DFT results

AgCuGa2Se4 (I-4), P = 6 GPa by evGW0@r2SCAN -> calculated Eg^dir 1.484 eV
Ba2Sc2O5 (C2/m), using the Ba2In2O5 cell parameters by DD-RSH-CAM -> calculated Eg^dir 6.705 eV
HfZr2SiO8 (P-42m), using the HfZr2TiO8 cell parameters by HSE06 -> calculated Eg^dir 5.399 eV
open-framework Si (Si24) (Cmcm), +2.25% shear strain between [010] and [001] by HSE06 -> calculated Eg^dir 1.092 eV, strain energy Es 1.314 meV per atom, shear stress 0.865 GPa; vs measured: unstrained Si (Cmcm): smallest direct gap = 1.51 eV (single crystal, optical absorption)
Ge2InSbSe5 (R3m), using the Ge2BiSbSe5 cell parameters by MVS -> calculated Eg^dir 0.475 eV
Ga2SeTe2 (Cc), biaxial ε∥ = -0.5%, (010) plane by r2SCAN+D3(BJ)-ATM -> calculated Eg^dir 1.520 eV; vs measured: unstrained Ga2SeTe2 (defect zincblende, vacancies without long-range order, F-43m): band gap = 1.27 eV (optical transmission and reflectance)
CaIn2O4 (Fd-3m), -3.6% biaxial strain in the (001) plane, other dimensions held by DD-RSH-CAM -> calculated Eg^dir 5.436 eV; vs measured: unstrained CaIn2O4 (Pnma): band gap = 3.2 eV (powder, approximate, RuO2-loaded photocatalyst)
monoclinic Ag2CO3, P = 2.5 GPa by CAM-B3LYP -> calculated Eg^dir 6.063 eV
InGaN2 (I-42d), biaxial ε∥ = +1%, (001) plane by HLE16 -> calculated Eg^dir 1.154 eV; vs measured: In0.5Ga0.5N (alloy, wurtzite, P63mc): band gap = 1.75 eV (film, 295 K, optical absorption)
KN3 (R-3m) by LDA -> calculated Eg^dir 4.245 eV
TeSe3O8 (Ama2) by SCAN+rVV10 -> calculated Eg^dir 3.673 eV
AuIn5S4Se4 (P-42m), on the lattice of AgIn5S4Se4 by HSE06 -> calculated Eg^dir 1.083 eV
Ba2CuO2F (R-3m) by DD-RSH-CAM -> calculated Eg^dir 5.479 eV
Ag2Ga2S3Te (C2), -0.75% biaxial strain in the (010) plane by HSE06 -> calculated Eg^dir 1.909 eV, strain energy Es 0.577 meV per atom, average in-plane stress (σxx + σyy)/2 (tensile > 0) -0.528 GPa
Cd3SnTe4 (I-42m) by HSE06 -> calculated Eg^dir 2.017 eV, hole conductivity effective mass (directional harmonic mean) 0.610 m0
Zn5SSe4 (I-4) by HISS -> calculated Eg^dir 3.040 eV; vs measured: ZnS0.2Se0.8 (P63mc): band gap = 2.84 eV (nanostructure, UV-vis absorption edge)
Mg3Hg2Te5 (R3m), P = 1 GPa by r2SCAN -> calculated Eg^dir 0.859 eV
H6O2ICl (R3m), -3% biaxial strain in the (0001) plane by HSE12s -> calculated Eg^dir 5.563 eV
Pt2S3Se (Pm), using the Sn2S3Se cell parameters by TASK -> calculated Eg^dir 1.627 eV
PbNb2O6 (C2/m) by HSE06 -> calculated Eg^dir 4.174 eV, modulus of rigidity (Hill average) 45.94 GPa, polycrystalline Young's modulus (Hill) 119.1 GPa, Poisson's ratio (Hill) 0.296, longitudinal sound speed in the polycrystalline material 5.112 km s⁻¹, vt (polycrystal) 2.751 km s⁻¹; vs measured: PbNb2O6 (Amm2): Young's modulus = 62 GPa (298 K, poled ceramic), longitudinal speed of sound = 2.7 km/s (piezoelectric transducer material, density 5.9 g/cm3)
ilmenite LiNbO3, shear strain of +3% between the [1-100] and [11-20] directions by PBEsol -> calculated Eg^dir 3.872 eV; vs measured: unstrained LiNbO3 (R3c): smallest direct gap = 3.9 eV (single crystal, 298 K, direct transition)
Tl3BO3 (P63/m) by HISS -> calculated Eg^dir 2.505 eV
Cs2SrCdCl6 (Fm-3m), +1.6% biaxial strain in the (110) plane by r2SCAN+D4 -> calculated Eg^dir 4.853 eV
MgCd4Te5 (R3m), +2.25% axial strain along [1-100] at fixed cross-section by LDA -> calculated Eg^dir 0.759 eV
rock-salt PbTe (Fm-3m), +2.25% [110] uniaxial strain by DSH -> calculated Eg^dir 0.977 eV; vs measured: unstrained PbTe (rocksalt, Fm-3m): smallest direct gap = 0.32 eV (300 K, direct)
InGaAl3P5 (R3m) by DD-RSH-CAM -> calculated Eg^dir 2.315 eV
CsRbK2S2 (P4mm) by HSE12 -> calculated Eg^dir 3.482 eV
Cs2CaCd2S4 (C2/m), +2.4% uniaxial strain along [100], other dimensions held by HSE06 -> calculated Eg^dir 2.977 eV
HfGe4SiN8 (R3m) by PBEsol -> calculated Eg^dir 1.457 eV
Ac2SH4 (R-3m) by r2SCAN+SOC -> calculated Eg^dir 3.139 eV
In3Ga2N5 (R3m) by HSE06 -> calculated Eg^dir 1.025 eV, hole conductivity effective mass (directional harmonic mean) 0.272 m0
MgGa2Se4 (I-42m) by LDA -> calculated Eg^dir 1.001 eV; vs measured: MgGa2Se4 (defect chalcopyrite-like, tetragonal, I-4): band gap = 2.96 eV (powder, 300 K, UV-Vis-NIR diffuse reflectance)